Calculated properties

[DFT (PBE)] WC-type niobium mononitride: density of states within about 0.2 eV of the Fermi energy = 0.118 states/eV per atom
[DFT (r2SCAN)] (11-20)-oriented Cd5S3SeTe surface (space group R3m), slab thickness = 4.2 Å: electron affinity = 3.60 eV
[hybrid DFT (HSE06)] Ca2AsCl (space group P3m1), silver on the calcium site (6-fold site), 1 in every 18, with +1.5% equibiaxial strain parallel to (0001) in the ordered crystal's frame: calculated largest energy gap near the Fermi level = 1.945 eV, calculated ε(lowest unoccupied) − ε(highest occupied) = 0.387 eV, maximum site-projected spin moment = 0.097 μ_B
[DFT (r2SCAN)] NiRbKO2 (space group Cmcm) (remark: doubtful): electron effective mass = 7.61 m0
[DFT-LDA] (11-20)-oriented AlScYN3 surface (space group P3m1), slab thickness = 7.9 Å: γ_surf = 2.46 J/m^2
[PBE+D3(BJ)] BiSbTeSe2, sheet (remark: doubtful): VBM depth below vacuum = 5.82 eV
[HSE06@PBE] ordered Ga0.25Al0.75N (space group P3m1), neutral gallium-on-aluminum antisite (site 1 of 3), 32 atoms/cell: calculated largest energy gap near the Fermi level = 4.678 eV, calculated ε(lowest unoccupied) − ε(highest occupied) = 4.678 eV; vs expt.: Ga0.25Al0.75N (alloy, P63mc): band gap = 5.2 eV (film, doped, 295 K, photoluminescence)
[TPSS] vanadium aluminum carbide MAX phase (space group P6_3/mmc), neutral vanadium vacancy defect, 32-atom supercell, referenced to the pure elements (remark: doubtful: it includes the strain energy of another functional's geometry): energy of formation = 3.96 eV
[DFT (PBE)] CuCoHf2Ge2 (space group R3m): calculated largest energy gap near the Fermi level = 0.844 eV, calculated ε(lowest unoccupied) − ε(highest occupied) = 0.844 eV
[HSE06@PBE] (010)-oriented Ga2GeSiO7 surface (space group Cm), slab thickness = 12.4 Å: VBM depth below vacuum = 8.97 eV
[DFT-LDA] W2Nb2S5Te3 (space group Pm) (remark: doubtful: the average over energy may be far from the value at the Fermi level itself, and can even change the other way): density of states within about 0.4 eV of the Fermi energy = 0.354 states/eV per atom
[DFT-LDA] (001)-oriented TiGeSi surface (space group P2/c), slab thickness = 12.1 Å: density of states within about 0.2 eV of the Fermi energy = 0.596 states/eV per atom